DFT results

ZnPt$_2$Ni [P4/mmm] / r²SCAN / volume 13.6 Å³/atom
Co$_3$Ge$_2$Si [P$\bar{6}$2m] / r²SCAN / volume 13.2 Å³/atom
PbK$_2$H$_2$S$_3$ [C2] / r²SCAN / volume 24.6 Å³/atom
SnPo$_2$ [P$\bar{3}$m1] / r²SCAN / volume 34.4 Å³/atom
TiLiGeBO$_6$ [P1] / r²SCAN / volume 12.2 Å³/atom
LiB$_2$F$_7$ [P3] / r²SCAN / volume 13.0 Å³/atom
Ga$_5$Au$_3$Na [C2] / r²SCAN / volume 21.5 Å³/atom
BaHgAsH [R3m] / HSE06 / volume 37.8 Å³/atom
AlLuF$_6$ [P312] / r²SCAN / volume 12.5 Å³/atom
Ba4Sb5Br2 [I4/mmm] / r2SCAN+rVV10 / volume 34.9 Å³/atom
Pb$_8$Pd$_5$ [Pm$\bar{3}$m] / r²SCAN / volume 24.2 Å³/atom
BaLi$_4$Sb$_2$ [R$\bar{3}$m] / r²SCAN / volume 24.9 Å³/atom
AlZn$_2$Ni$_2$ [I4/mmm] / r²SCAN / volume 12.1 Å³/atom
TiZrAs [I4/mmm] / r2SCAN+rVV10 / volume 17.6 Å³/atom
Na2ZnSiSe4 [I-4] / r2SCAN+rVV10 / volume 25.0 Å³/atom
IrCaRbH$_6$ [R3m] / r²SCAN / volume 14.8 Å³/atom
In$_3$Zn$_4$N$_5$F$_2$ [I$\bar{4}$m2] / r2SCAN+rVV10 / volume 13.8 Å³/atom
LuSF [P4/nmm] / r²SCAN / volume 15.3 Å³/atom [expt.: LuSF (R-3m): volume = 18.72 Å³/atom (diffraction)]
Li2MgZrO4 [I-4m2] / r²SCAN / volume 9.9 Å³/atom
β-TiAl$_2$O$_5$ / r²SCAN / volume 10.2 Å³/atom
Sc$_2$NS [P6$_3$/mmc] / r²SCAN / volume 14.3 Å³/atom
KSeCN [Pbcm] / r2SCAN+rVV10 / volume 21.8 Å³/atom
BiSr$_3$O [Pm$\bar{3}$m] / PBE / volume 28.3 Å³/atom
CsBrClF [Cm] / r²SCAN / volume 29.9 Å³/atom